Computed values

r2SCAN meta-GGA run on FeMnPtAu5 (Pmm2) finished: longitudinal sound velocity vl (polycrystalline) = 3.401 km/s, transverse acoustic velocity vT in polycrystalline form = 1.298 km/s, elastic-constant Debye temperature TD = 172.4 K
PET-OMat-S (machine-learned potential) run on In5AlP5Sb (P3m1) (remark: without LO-TO splitting) finished: maximum zone-center phonon frequency (no LO-TO splitting) = 421 cm^-1
GAM run on KTcCl6 (R-3m) (remark: doubtful: it includes the strain energy of another functional's geometry) finished: E_form = -0.82 eV atom⁻¹
r2SCAN meta-GGA run on MgCu2SiTe4 (Amm2), keeping the MgCu2GeTe4 lattice finished: mean nearest-neighbor separation = 2.577 angstrom, Si-site bond length averaged over the 4 nearest neighbours = 2.656 angstrom
HSE06 hybrid DFT run on LiHF2 (R-3m) finished: calculated direct gap Eg,dir = 10.63 eV
PET-OMat-S (machine-learned potential) run on Cs3K2AuP2 (R-3m) finished: GH = 7.41 GPa, Young's modulus E in the Hill approximation = 19.44 GPa, elastic stiffness constant C11 = 27.99 GPa, elastic stiffness constant C12 = 13.25 GPa, elastic stiffness constant C13 = 8.00 GPa, elastic stiffness constant C33 = 40.45 GPa
DFT (PBEsol) run on corundum-type V2O3 (R-3c), under 3 GPa (remark: doubtful) finished: cell volume per atom = 9.3 Å^3/atom; vs lab value: V2O3 (R-3c) at ambient pressure: volume 9.86 Å³/atom (diffraction)
r2SCAN meta-GGA run on Si4Ge3Sn (Pmm2), +4.5% biaxial strain parallel to (010), zero out-of-plane strain finished: mean nearest-neighbor separation = 2.478 angstrom, shortest bond length from Sn to its first coordination sphere = 2.625 angstrom, longest center-to-vertex distance in the Sn coordination polyhedron = 2.629 angstrom
r2SCAN meta-GGA run on BeZn2Te2Se (Cm) finished: calculated electronic band gap = 1.86 eV
DFT (PBEsol) run on HfZrNb4Mo2C6 (Pm) finished: E_form = -0.51 eV atom⁻¹
r2SCAN meta-GGA run on BeAg2SnSe4 (I-42m) finished: cell volume per atom = 24.5 Å^3/atom
DFT (PBEsol) run on Hf8Pt (I4/mmm) finished: cell volume per atom = 20.3 Å^3/atom
r2SCAN meta-GGA run on TaW4Cr4 (I4/mmm) finished: E_form = 0.15 eV atom⁻¹
MACE-MPA-0 (machine-learned potential) run on Zn7Se6Te (R3m) (remark: without LO-TO splitting) finished: maximum zone-center phonon frequency (no LO-TO splitting) = 226 cm^-1
DFT (PBEsol) run on CoAg4Al3 (R3m), ferromagnetic finished: magnetization M = 0.07 μB per atom
TM run on LuAuAg (I4mm) finished: electronic DOS in a window of about ±0.2 eV centered on the Fermi energy = 0.332 states/eV per atom, average Fermi velocity = 6.714 10⁵ m/s
MACE-MPA-0 (machine-learned potential) run on FeAgO4 (I-4), +0.8% equibiaxial strain in (100) finished: strain energy Es = 0.445 meV/atom, average in-plane stress (tensile positive) = 0.543 GPa
HSE06 hybrid DFT run on TaFe4Au (F-43m) (remark: doubtful) finished: lowest optical phonon frequency at Γ (imaginary shown as negative) = 107.4 cm^-1
r2SCAN meta-GGA run on H4MnBi3NS6 (R3) finished: E_form = -0.43 eV atom⁻¹
DFT (PBEsol) run on ScCo2 (Fd-3m) finished: volumetric mass density = 6.956 g/cm3, mean nearest-neighbor separation = 2.533 angstrom, a-axis lattice constant = 6.775 angstrom, Co-site bond length averaged over the 6 nearest neighbours = 2.395 angstrom; vs lab value: a = 6.928 Å (MgCu2 type)
BEEF-vdW run on NiVSb2 (P6_3/mmc) finished: cell volume per atom = 18.9 Å^3/atom
PET-OMat-S (machine-learned potential) run on In4AsSb3 (R3m) finished: cell volume per atom = 34.8 Å^3/atom
HSE06+D3 run on AuAsS (Pca2_1) finished: longest center-to-vertex distance in the As coordination polyhedron = 2.478 angstrom
r2SCAN meta-GGA run on Zr2CoIn8 (P4/mmm) finished: cell volume per atom = 21.4 Å^3/atom
HSE12s run on Ag8Al3Ga3 (Pm), Pm ordered phase, 58% dissimilar pairs (remark: doubtful: it includes the strain energy of another functional's geometry) finished: ΔE relative to the Pm ordered structure (67% unlike pairs) = -1.237 meV/atom
HSE06 hybrid DFT run on Ag2ZnSnS4 (P-42c) finished: calculated electronic band gap = 1.51 eV
MACE-MPA-0 (machine-learned potential) run on Cs4TaV3N8 (P-4m2) finished: lowest optical phonon frequency at Γ (imaginary shown as negative) = 33.63 cm^-1
vdW-DF2 run on Hf2BiN (R3m) finished: electronic DOS in a window of about ±0.2 eV centered on the Fermi energy = 0.522 states/eV per atom, average Fermi velocity = 4.507 10⁵ m/s
PET-MAD-S 1.6 (machine-learned potential) run on In2LaPt (Cmcm) finished: lowest optical phonon frequency at Γ (imaginary shown as negative) = 57.01 cm^-1
SOGGA11 run on La2Co2PbGe3Si2 (Cm) (remark: doubtful: it includes the strain energy of another functional's geometry) finished: E_form = -0.62 eV atom⁻¹
MACE-MPA-0 (machine-learned potential) run on Pt6Mn5Fe (C2/m) finished: GH = 64.08 GPa, Young's modulus E in the Hill approximation = 169.6 GPa, Poisson's ratio (Hill) = 0.323, longitudinal sound velocity vl (polycrystalline) = 4.190 km/s, transverse acoustic velocity vT in polycrystalline form = 2.142 km/s, elastic-constant Debye temperature TD = 290.5 K
r2SCAN meta-GGA run on Ag7AuIn2Sb (Cm) finished: electronic DOS in a window of about ±0.4 eV centered on the Fermi energy = 0.286 states/eV per atom